Within MACE-MPA-0 (machine-learned potential), diamond-cubic Ge (1 GPa) is found to have a mean atomic volume of 23.1 A^3/atom. Experimentally, Ge (Fd-3m) at ambient pressure has a volume of 22.63 Å³/atom (298 K, diffraction).